Computed values

- orthorhombic MnPtPdNi in #47, +3.6% shear, axes [001] and [100]: PBEsol total magnetic moment per atom 1.1 Bohr magnetons per atom
- trigonal Mg8S7Se in #156, uniaxial strain ∥ [0001]: +1%: PBEsol calculated smallest valence-to-conduction band gap at the same k-point 2.584 eV
- HfW3Si3Ge in Pm: PBEsol (remark: doubtful: it includes the strain energy of another functional's geometry) enthalpy of formation -0.2 eV per atom
- cuprite-type argentous oxide: r2SCAN (remark: without LO-TO splitting) highest-frequency Γ mode without LO–TO splitting 549 1/cm [experiment: highest zone-centre phonon = 540 cm⁻¹ (powder, 300 K, far-infrared absorption)]
- MoSSe in P63mc, +0.8% uniaxial strain along [1-100]: GFN1-xTB (tight binding) (remark: doubtful: it relaxed to a cell whose proportions differ from the given one's by over 8%) calculated E_gap 1.0 eV [experiment: MoSSe (P3m1): optical gap = 1.78 eV (film, 1 layer, 0 K, photoluminescence of the neutral exciton)]
- monoclinic ZnSnAl4O8 in #12: SevenNet-l3i5 (machine-learned potential) VRH shear modulus G 64.54 GPa, E_Hill 171.6 GPa, Hill-averaged Poisson ratio 0.330, longitudinal sound speed in the polycrystalline material 7.452 km s⁻¹, speed of sound (shear waves, polycrystal) 3.756 km s⁻¹, θD^el 565.7 K
- trigonal tellurium, (0001) in-plane biaxial strain of +1%, no out-of-plane cell relaxation: PBE (remark: doubtful: the gap is so narrow that the bands may be inverted) hole effective mass (harmonic mean over directions) 0.120 m_0 [experiment: unstrained Te (P3121): hole mass = 0.19 m_e]
- tetragonal Ge2Si in #119, under biaxial strain of +1% in the (001) plane: r2SCAN lattice parameter a 3.991 Å, lattice parameter c 16.62 Å, volumetric mass density 4.349 g cm⁻³, mean distance to the closest neighbouring atom 2.422 Å, min. Ge–1NN distance 2.415 Å, longest center-to-vertex distance in the Ge coordination polyhedron 2.453 Å
- Mg2CdWO6 in Imm2: r2SCAN lattice parameter a 6.061 Å, unit-cell parameter b 6.345 Å, lattice parameter c 7.747 Å, volumetric mass density 4.914 g cm⁻³, mean distance to the closest neighbouring atom 1.922 Å
- LuRe6Sn6 in P6/mmm, +1.2% biaxial strain in the (0001) plane: PBEsol density of electronic states g(E) within roughly 0.4 eV on either side of the Fermi level 0.870 states/eV per atom, mean in-plane stress σ∥ (positive = tensile) 4.128 GPa
- orthorhombic chromium arsenide in #62: SCAN total magnetic moment per atom 1.5 Bohr magnetons per atom [experiment: CrAs (zincblende, F-43m): saturation moment per atom = 1.5 μB (film, 300 K, epitaxial on GaAs(001), field in plane, SQUID magnetometry)]
- rhombohedral Bi4S3Te3 in #160, under biaxial strain of +4.5% in the (001) plane: PBE+D3(BJ) calculated smallest valence-to-conduction band gap at the same k-point 0.196 eV [experiment: unstrained Bi2Te1.5S1.5 (alloy, R-3m): band gap = 0.2 eV (ARPES at 10-80 K)]
- rhombohedral Sr4PtO6 in #167: PBEsol enthalpy of formation -2.4 eV per atom
- monoclinic BiNiSe3 in #12, at a pressure of 4.5 GPa: rVV10 unit-cell parameter b 11.42 Å, lattice parameter c 6.300 Å, volumetric mass density 7.418 g cm⁻³, mean distance to the closest neighbouring atom 2.510 Å, mean Bi-site bond distance (CN = 5) 2.958 Å
- tetragonal CeRu2Si2 in #139, (001) in-plane biaxial strain of -1.5%, no out-of-plane cell relaxation: PBE density of electronic states g(E) within roughly 0.2 eV on either side of the Fermi level 1.031 states/eV per atom, E_strain 8.921 meV per atom, mean in-plane stress σ∥ (positive = tensile) -5.846 GPa
- hexagonal AlBNP in #187, at the lattice parameters of AlBNAs: vdW-DF-C09 (remark: doubtful: the gap is so narrow that the bands may be crossed or inverted) calculated E_gap 0.1 eV
- β-indium monoselenide, under biaxial strain of -3% in the (0001) plane: PBE+D3 volume 29 Å³/atom
- hexagonal B2NAs in #187: rev-vdW-DF2 enthalpy of formation 0.7 eV per atom
- hexagonal RbZnCO3F in #187: r2SCAN volume 13 Å³/atom
- trigonal AsAlNSb in #156, at the lattice parameters of InAlNSb: PBEsol softest optical mode frequency at q = 0 (negative if unstable) 66.21 1/cm
- monoclinic AlGeSiO6 in #3: PBEsol density of electronic states g(E) within roughly 0.2 eV on either side of the Fermi level 0.764 states/eV per atom
- orthorhombic Pt2AgCu5 in #65, under biaxial strain of +0.75% in the (010) plane: PBEsol E_strain 0.542 meV per atom, mean in-plane stress σ∥ (positive = tensile) 1.136 GPa
- rhombohedral Co2PCl in #160, at a pressure of 2 GPa: rev-vdW-DF2 lattice parameter a 3.399 Å, lattice parameter c 18.92 Å, volumetric mass density 4.848 g cm⁻³, mean distance to the closest neighbouring atom 2.194 Å, min. Cl–1NN distance 2.320 Å, longest center-to-vertex distance in the Cl coordination polyhedron 2.320 Å
- tetragonal ZrCd2 in #139: PET-OMAD-S (machine-learned potential) volume 20 Å³/atom